First-principles data

Formula, Space group, Case, Theory, Remark, Result, expt.
LaPdGaSn, R3m, in the LaPdGaAl lattice, HISS, -, density of states N(E) averaged over approximately EF ± 0.2 eV 0.360 states/eV per atom; mean carrier speed at the Fermi energy 7.287 10⁵ m/s, -
NbTaAl, Imma, in the NbWAl lattice, r2SCAN, -, "average distance from each atom to its closest neighbor 2.732 Å; ⟨dNN⟩ (Ta site, 6-fold coordination) 2.597 Å", -
Ga₂Al₂P₃Sb, C2, P = 6 GPa, GFN1-xTB (tight binding), without LO-TO splitting, ω_max(Γ) 472 cm-1, -
Hg₅STe₄, R3m, -, Stillinger-Weber (force field), -, bulk modulus 46 GPa, -
In2Al3P5, I-4m2, at 1 GPa, PET-MAD-S 1.6 (machine-learned potential), -, atomic volume 22.2 Å3/atom, -
ZnPd₂Cu, Fm3̄m, "under biaxial strain of +1.6% in the (110) plane, other dimensions fixed", PBEsol, -, calculated VBM–CBM gap 0.00 eV, -
GeSiCSn, Cc, P = 2.5 GPa, HSE06, -, d_max from Si to its first coordination shell 1.910 Å; ΔV/V0 -2.107 %, -
Ga₄AlBN₆, R3, -, PET-OMAD-S (machine-learned potential), -, atomic volume 10.2 Å3/atom, -
HgB₂C₈N₈, P3̄m1, "under biaxial strain of +3% in the (0001) plane, other dimensions fixed", PBEsol0, -, calculated minimum direct band gap 7.297 eV, -
ZnSiN2, R-3m, "+1% uniaxial strain along [11-20], other dimensions held", r2SCAN, -, calculated VBM–CBM gap 2.76 eV, -
Ga₅N₃As₂, R3m, "(101̄0) biaxial strain, ε = -2%", CHGNet 0.3.0 (machine-learned potential), -, frequency of the lowest Γ-point optical mode (negative values denote imaginary frequencies) 27.75 cm-1, -
CaMgPd₆, P4/mmm, -, r2SCAN, -, formation energy -0.49 eV per atom, -
Hg₅SeTe₄, R3m, -, Stillinger-Weber (force field), without LO-TO splitting, ω_max(Γ) 201 cm-1, -
Ca₂CdNi₂, Immm, -, PBEsol, -, density of states N(E) averaged over approximately EF ± 0.2 eV 0.533 states/eV per atom; Voigt–Reuss–Hill shear modulus 28.90 GPa; modulus of elasticity (Hill average) 75.24 GPa; ν (Hill average) 0.302; longitudinal wave velocity of the polycrystalline aggregate 4.437 km s⁻¹; polycrystalline shear wave velocity 2.364 km s⁻¹, -
Nb2ZrC3, Immm, -, SOGGA, -, atomic volume 11.4 Å3/atom, -
Cu₂ZnSnSeSTe₂, Cm, -, MACE-MPA-0 (machine-learned potential), -, atomic volume 25.8 Å3/atom, -
Mg₆HgS₆Se, R3m, -, DD-r²SCANH+SOC, -, calculated minimum direct band gap 2.986 eV, -
B₂NP, Pmn2₁, -, r2SCAN, -, formation energy -0.36 eV per atom, -
SnSTe, P6̄m2, -, rVV10, -, density of states N(E) averaged over approximately EF ± 0.2 eV 0.644 states/eV per atom, -
ZrSi₂C₃, Imm2, "(100) biaxial strain, ε = -1.2%", B3LYP, -, calculated VBM–CBM gap 1.63 eV, -
TaCo₂B₂, I4/mmm, -, HSE06, -, frequency of the lowest Γ-point optical mode (negative values denote imaginary frequencies) 150.2 cm-1, -
SrNi₂As₂, I4/mmm, "under biaxial strain of +3% in the (100) plane, other dimensions fixed", PBEsol, -, frequency of the lowest Γ-point optical mode (negative values denote imaginary frequencies) -60.85 cm-1, -
Ga₃AlNSbAs₂, Pm, -, optB88-vdW, doubtful: it includes the strain energy of another functional's geometry, formation energy -0.26 eV per atom, -
BaFeO3, Pm-3m, "-2.25% biaxial strain in the (001) plane, other dimensions held", r2SCAN, -, net spin moment 0.79 μB/atom, "unstrained BaFeO3 (cubic perovskite, Pm-3m): saturation moment per atom 0.7 μB (powder, in a saturating field, magnetisation)"